Simulation summary

Task: estimate the DFT-r2SCAN result for the TaHfN3(101) surface (Pnma, No. 62).
Answer: VBM depth below vacuum 6.0 eV

Q: What does r²SCAN+D4 give for the chalcopyrite ZnGeSb2(110) surface (I-42d, No. 122)?
A: The VBM depth below vacuum is 4.7 eV.

Q: What does DFT-r2SCAN give for the FeNaO2(110) surface (P213, No. 198)?
A: The VBM depth below vacuum is 4.4 eV.

Task: estimate the DFT-r2SCAN result for the CoSrP(110) surface (I41md, No. 109).
Answer: VBM depth below vacuum 3.2 eV

Task: estimate the DFT-r2SCAN result for the TiCu2Cs2Te4(010) surface (C222, No. 21).
Answer: VBM depth below vacuum 1.9 eV

Task: estimate the r²SCAN+rVV10 result for the full-Heusler AuBa2Sb(111) surface.
Answer: VBM depth below vacuum 3.0 eV

Task: estimate the DFT-r2SCAN result for the (110) surface of La2Tc2O7 (Fd-3m).
Answer: VBM depth below vacuum 3.7 eV

Q: What does r²SCAN+rVV10 give for the Cd4Hg3Te6I2(010) surface (Cm, No. 8)?
A: The VBM depth below vacuum is 5.5 eV.

Task: estimate the r²SCAN+D4 result for the (001) surface of TeO2 (P21/m).
Answer: VBM depth below vacuum 6.8 eV

Q: What does DFT-r2SCAN give for the GdLa2O4(0001) surface (P-3m1, No. 164)?
A: The VBM depth below vacuum is 3.9 eV.

Q: What does r²SCAN+rVV10 give for the rutile SnO2(100) surface?
A: The VBM depth below vacuum is 8.4 eV.
As measured, SnO2 (rutile, P42/mnm) has an ionisation energy of 8.5 eV.

Task: estimate the r²SCAN+rVV10 result for the (110) surface of SiO2 (Cmc21).
Answer: VBM depth below vacuum 7.5 eV
In the lab, SiO2 (amorphous) shows an ionisation energy of 9.4 eV.